Within DFT-PBE, PbZnTe2 in R-3m (remark: without LO-TO splitting) is found to have a top optical phonon of 141 cm-1.
ZB GaAs (-1.5% isotropic strain within the (001) plane) was studied in MACE-MPA-0 (machine-learned potential) (remark: without LO-TO splitting), where its top optical phonon equals 253 cm-1. When unstrained GaAs (F-43m) is measured, the highest zone-centre phonon is 269 cm⁻¹ (far-infrared ellipsometry).
Within rev-vdW-DF2, 2H-WS2 (remark: without LO-TO splitting) is found to have a top optical phonon of 431 cm-1. As measured, it has a highest zone-centre phonon of 438.3 cm⁻¹ (powder, 300 K, infrared reflectance).
Within DFT (r2SCAN), CuGaAl in F-43m (remark: without LO-TO splitting) is found to have a top optical phonon of 267 cm-1.
Within DFT (LDA), LaYO3 in P-3m1 (remark: without LO-TO splitting) is found to have a top optical phonon of 553 cm-1.
CuAgNiGa in F-43m was studied in SevenNet-l3i5 (machine-learned potential) (remark: without LO-TO splitting), where its top optical phonon equals 181 cm-1.
Within MACE-MPA-0 (machine-learned potential), AuSbSe2 in C2/m (remark: doubtful: it relaxed to a cell whose proportions differ from the given one's by over 8%; without LO-TO splitting) is found to have a top optical phonon of 149 cm-1.
Within DFT-PBE, an ultrathin sheet of MoSe2 (ε_biax = -3% in plane) (remark: without LO-TO splitting) is found to have a top optical phonon of 350 cm-1.
Cu2CdTiS4 in I-42m (-2.25% isotropic strain within the (110) plane) was studied in DFT-PBE (remark: without LO-TO splitting), where its top optical phonon equals 411 cm-1.
MoRuSi in F-43m (on the lattice of MoCoSi) was studied in DFT-PBEsol (remark: without LO-TO splitting), where its top optical phonon equals 402 cm-1.
Within SevenNet-0 (machine-learned potential), KLaZr2O6 in Pmm2 (remark: without LO-TO splitting) is found to have a top optical phonon of 728 cm-1.
Within PET-OMAD-S (machine-learned potential), Zn2InVAs4 in I-4 (remark: without LO-TO splitting) is found to have a top optical phonon of 327 cm-1.
Within PBE+D3(BJ), YOI in P4/nmm (on the lattice of BiOI) (remark: without LO-TO splitting) is found to have a top optical phonon of 477 cm-1.
Ti2AlC MAX phase in P6_3/mmc was studied in PET-OMat-S (machine-learned potential) (remark: without LO-TO splitting), where its top optical phonon equals 649 cm-1.
TiAl3-type NbGa3 (under 10 GPa) was studied in MACE-MPA-0 (machine-learned potential) (remark: without LO-TO splitting), where its top optical phonon equals 279 cm-1.
Within MACE-MPA-0 (machine-learned potential), Sn6C5Ge in P31m (remark: without LO-TO splitting) is found to have a top optical phonon of 486 cm-1.
AgGaSeTe in P4/mmm was studied in PET-OMAD-S (machine-learned potential) (remark: without LO-TO splitting), where its top optical phonon equals 165 cm-1.
SnHfO4 in Cmmm was studied in DFT (LDA) (remark: without LO-TO splitting), where its top optical phonon equals 781 cm-1.
Within PET-OMat-S (machine-learned potential), SnSi3C4 in Amm2 (remark: without LO-TO splitting) is found to have a top optical phonon of 817 cm-1.
CsO in Immm was studied in DFT-PBE (remark: without LO-TO splitting), where its top optical phonon equals 788 cm-1. When it is measured, the highest zone-centre phonon is 742 cm⁻¹ (by Raman scattering).
Within DFT (LDA), GaBNAs in R3m (remark: without LO-TO splitting) is found to have a top optical phonon of 930 cm-1.
CaMg2Bi2 in P-3m1 was studied in PET-OMAD-S (machine-learned potential) (remark: without LO-TO splitting), where its top optical phonon equals 231 cm-1.
Within PBE+D3(BJ), P4SeS5 in Cm (at 0.5 GPa) (remark: without LO-TO splitting) is found to have a top optical phonon of 438 cm-1.
SnPb3SSe2Te in Pmm2 was studied in PET-OMat-S (machine-learned potential) (remark: without LO-TO splitting), where its top optical phonon equals 157 cm-1.
Cd3S2Te in P3m1 (-2% isotropic strain within the (0001) plane) was studied in Stillinger-Weber (force field) (remark: without LO-TO splitting), where its top optical phonon equals 371 cm-1.
TiO2 in I4_1/amd (lattice parameters set to HfO2 values) was studied in DFT-PBEsol (remark: without LO-TO splitting), where its top optical phonon equals 474 cm-1. Measurements on unstrained TiO2 (rutile, P42/mnm) find a highest zone-centre phonon of 826.6 cm⁻¹ (B2g mode, Raman scattering).
Within MACE-MPA-0 (machine-learned potential), Ti2MoRu in P4/mmm (remark: without LO-TO splitting) is found to have a top optical phonon of 279 cm-1.
Within PBE+D3(BJ), LaOBiSe2 in P4/nmm (remark: without LO-TO splitting) is found to have a top optical phonon of 452 cm-1.
Within DFT-PBEsol, AlBNP in R3m (remark: without LO-TO splitting) is found to have a top optical phonon of 858 cm-1.
Within PET-OMAD-S (machine-learned potential), an ultrathin sheet of W2Se3S (ε_biax = -2% in plane) (remark: without LO-TO splitting) is found to have a top optical phonon of 398 cm-1.
1T-HfS2 in P-3m1 (-2% biaxial strain in the (0001) plane) was studied in PET-MAD-S 1.6+D3(BJ) (machine-learned potential) (remark: without LO-TO splitting), where its top optical phonon equals 333 cm-1. Experiment gives unstrained HfS2 (1T, P-3m1) a highest zone-centre phonon of 337.4 cm⁻¹ (single crystal, 300 K, Raman scattering).
Within Stillinger-Weber (force field), HgZn4S3Se2 in Cm (remark: without LO-TO splitting) is found to have a top optical phonon of 456 cm-1.